DFT results

DFT-LDA predicts that tetragonal Cd2 V1 Zn1 (P4/mmm) (remark: doubtful: it includes the strain energy of another functional's geometry) has a ΔE_f of 0.19 eV/atom.
In experiments on LaCN2Cl (P21/m), a = 5.33, b = 4.03, c = 7.545 Å (single crystal, 293 K, single-crystal X-ray diffraction, on the paper's own axes). r²SCAN gives LaCN2Cl (P21/m) a cell parameter a of 5.340 Å, a length of lattice vector b of 4.028 Å, a length of lattice vector c of 7.580 Å, a mass per unit volume of 4.441 g/cc, an average distance from each atom to its closest neighbor of 1.854 Å and a conventional unit cell angle β of 100.5 deg.
PET-OMat-S (machine-learned potential) gives tetragonal ordered In0.5Ga1.5NAs (P-4m2) an average volume per atom of 18.1 Å³/atom.
GGA-PBEsol predicts that monoclinic Co1 Ni1 Pd2 Pt2 (P21/m) (2/2 superlattice) has a net spin moment of 0.68 μB/atom.
WC predicts that α′-Ag3In has an average DOS within approximately ±0.4 eV of the Fermi level of 0.306 states/eV per atom.
rSCAN predicts that orthorhombic In1 Ti4 (Immm) has an average DOS within approximately ±0.4 eV of the Fermi level of 1.155 states/eV per atom.
HSE gives tetragonal Ag1 Cu1 S4 Sc2 (I-4) (1/1 superlattice) a strong-absorption onset (α = 10 μm⁻¹) of 3.323 eV, a reflectance (589 nm) of 18.73 %, an index of refraction n for 589 nm light of 2.526, an absorption index k at 589 nm of 0.000, an index of refraction n for 193 nm light of 1.997 and an absorption index k at 193 nm of 1.285.
r²SCAN gives monoclinic As2 Ba2 Cu1 Li1 (C2/m) (1/1 superlattice) a conduction-band effective mass of 0.26 m_e.
DFT-LDA gives RbBrCl2 (R-3m) a computed E_gap of 2.29 eV.
HSE gives rhombohedral Sb3 Te2 (R-3m) (remark: doubtful: it includes the strain energy of another functional's geometry) a ΔE_f of -0.03 eV/atom.
GGA-PBEsol predicts that KCuC2 (P42/mmc) has an optical transition energy (median) of 3.923 eV.
SevenNet-l3i5 (machine-learned potential) gives rhombohedral Co1 Ni1 Si3 Ta1 (R3m) (remark: doubtful: it relaxed to a cell whose proportions differ from the given one's by over 8%) a ΔE_f of -0.44 eV/atom.
MACE-MPA-0 (machine-learned potential) gives orthorhombic Cu1 Hf2 Pd1 Ti2 (Cmm2) (2/2 superlattice) a G_VRH of 39.42 GPa, a Hill-averaged Young's modulus of 106.8 GPa, a ν_H of 0.354, a polycrystalline longitudinal elastic wave velocity v_l of 4.215 km/s, a transverse acoustic velocity v_T in polycrystalline form of 2.003 km/s and an elastic-constant Debye temperature T_D of 258.2 K.
In experiments on YAlO3 (perovskite), the refractive index is 1.94 (emission peak 347 nm). HSE predicts that cubic perovskite YAlO3 (Pm-3m) has a strong-absorption onset (α = 10 μm⁻¹) of 6.308 eV, a reflectance (589 nm) of 10.59 %, an index of refraction n for 589 nm light of 1.965, an absorption index k at 589 nm of 0.000, an index of refraction n for 193 nm light of 2.628 and an absorption index k at 193 nm of 0.203.
r²SCAN predicts that LaTaFeSn2 (Cmme) (1 + 1 superlattice) has an average volume per atom of 23.3 Å³/atom.
r²SCAN gives tetragonal Au1 C4 Cu1 Rb2 (P4/mmm) (2/2 superlattice) a strong-absorption onset (α = 10 μm⁻¹) of 2.342 eV, an index of refraction n for 193 nm light of 1.441 and an absorption index k at 193 nm of 0.438.
PET-OMAD-S (machine-learned potential) predicts that tetragonal Bi1 Ga2 Sb1 (P-4m2) (1/1 superlattice) has an average volume per atom of 30.0 Å³/atom.
HSE predicts that trigonal Ba1 H1 Mg1 P1 (P3m1) has a cell parameter a of 4.406 Å, a length of lattice vector c of 5.016 Å, a mass per unit volume of 3.813 g/cc, an average distance from each atom to its closest neighbor of 2.255 Å and a mean interatomic distance between barium and its 3 nearest neighbouring atoms of 2.579 Å.
GFN1-xTB (tight binding) predicts that tetragonal ordered Sn0.125Ge0.125Si0.75 (I-4) (3/3 superlattice) has an average volume per atom of 23.2 Å³/atom.
DFT-LDA gives Rh3Ir (I4/mmm) (remark: doubtful: it includes the strain energy of another functional's geometry) a ΔE_f of 0.00 eV/atom.
r²SCAN predicts that Pb2Sn4S4TeSe (Cm) (1 + 1 superlattice) has an average volume per atom of 29.9 Å³/atom.
r²SCAN+SOC gives hexagonal Lu1 Y1 (P-6m2) (1/1 superlattice) an average volume per atom of 31.2 Å³/atom.
GGA-PBEsol gives trigonal Ag4 Au1 Pt1 (P-3m1) (3/3 superlattice) an average volume per atom of 16.3 Å³/atom.
r²SCAN predicts that Ti2Ru3BiSb (R3m) (2 + 2 superlattice) has an average volume per atom of 17.3 Å³/atom.